scheelite-type AgO4Re, +3.6% biaxial strain in (100), no Poisson relaxation | PBEsol | energy relative to the unstrained cell 9.490 meV/atom | mean in-plane stress, positive in tension 3.235 GPa
indium gallium aluminum nitride (InGa4AlN6) in P3m1, -3% [0001] uniaxial strain | PET-MAD-S 1.6 (machine-learned potential) | volume 11.7 Å³/atom
MnFe intermetallic in Pm-3m | r2SCAN | magnetic moment 1.51 μB/atom
CaTiCd4Sb4 in P2/m, +2.4% uniaxial strain along [010] | PBEsol | volume 26.0 Å³/atom
AlAsBN in P-6m2 | r2SCAN+D3(BJ)-ATM (remark: doubtful: it relaxed to a cell whose proportions differ from the given one's by over 8%) | hole mass (harmonic mean over directions) 0.163 m_e
B2NP in Cmm2 | GFN1-xTB (tight binding) | volume 12.7 Å³/atom
Sb2Se2SnTe2 in R3m, +2% [1-100] uniaxial strain | rev-vdW-DF2 | volume 29.9 Å³/atom
ordered NiGe0.25Si0.75 in R3, -3% isotropic strain within the (0001) plane | PBEsol | volume 11.2 Å³/atom
KLiBi2O6 in R32, -1% uniaxial strain along [1-100] | CHGNet 0.3.0+D3(BJ) (machine-learned potential) | energy relative to the unstrained cell -3.153 meV/atom | uniaxial stress, positive in tension -1.393 GPa
rock-salt ClRb in Fm-3m | HSE06@PBE | calculated smallest direct gap 6.118 eV [measured: band gap = 8.5 eV (NaCl structure)]
orthorhombic GdO3Sc, +1.6% [010] uniaxial strain | PET-OMat-S (machine-learned potential) | volume 12.9 Å³/atom [measured: unstrained GdO3Sc (Pnma): volume = 12.47 Å³/atom (diffraction)]
lead indium selenide (Pb2In2Se5) in P-3m1 | r2SCAN+rVV10 (remark: without LO-TO splitting) | highest zone-center phonon 193 cm-1